## MgHg₄SeTe₄ [Imm2]
optB88-vdW results
calculated band gap Eg: 0.0 eV

## HfSnS₄ [C2/m], ε_biax = -3% in the (100) plane
r2SCAN+D3(BJ) results
energy relative to the unstrained structure: 22.57 meV/atom
average in-plane stress (tensile positive): -5.445 GPa

## CsKNa₂Te₂ [P4mm]
DFT-PBEsol results
cell volume per atom: 37 Å³/atom

## Hf₂Ni₄ZnAl [P-3m1]
DFT-r2SCAN results
density of states N(E) averaged over approximately EF ± 0.2 eV: 0.629 states/eV per atom
VRH shear modulus G: 64.49 GPa
polycrystalline Young's modulus (Hill): 171.5 GPa
elastic stiffness c11: 256.5 GPa
elastic stiffness c12: 134.1 GPa
elastic stiffness c13: 116.3 GPa

## RuRhNiIr [Cmm2]
DFT-r2SCAN results
density of states N(E) averaged over approximately EF ± 0.2 eV: 1.533 states/eV per atom
⟨vF⟩: 3.356 10⁵ m/s

## IrPt₂Cu₃ [Pmmm], in the unit cell of CoPt₂Cu₃
DFT-PBEsol results
density of states N(E) averaged over approximately EF ± 0.2 eV: 0.706 states/eV per atom
VRH shear modulus G: 85.84 GPa
polycrystalline Young's modulus (Hill): 235.2 GPa
VRH Poisson's ratio: 0.370
polycrystalline P-wave velocity: 4.944 km s⁻¹
polycrystalline shear wave velocity: 2.245 km s⁻¹

## MgCrRh2 [P4/mmm]
PET-OMat-S (machine-learned potential) results
VRH shear modulus G: 56.19 GPa
polycrystalline Young's modulus (Hill): 148.0 GPa
elastic stiffness c11: 200.5 GPa
elastic stiffness c12: 110.2 GPa
elastic stiffness c13: 121.0 GPa
elastic stiffness c33: 137.3 GPa

## Bi2O2Se [I4/mmm]
DFT-r2SCAN results
cell volume per atom: 19 Å³/atom
experiment: volume = 18.49 Å³/atom (diffraction)

## VS [Pnma]
rSCAN results
density of states N(E) averaged over approximately EF ± 0.2 eV: 0.882 states/eV per atom

## chalcopyrite AgGaS₂
PET-OMat-S (machine-learned potential) results
bulk modulus K: 60 GPa
experiment: bulk modulus = 60 GPa (give or take 8, by high-pressure x-ray diffraction)

## Cu2CaSiSSe3 [Cm]
PET-OMat-S (machine-learned potential) results
bulk modulus K: 52 GPa

## Os₂B₃ [P6₃/mmc]
DFT-PBEsol results
formation energy from the elements: -0.3 eV per atom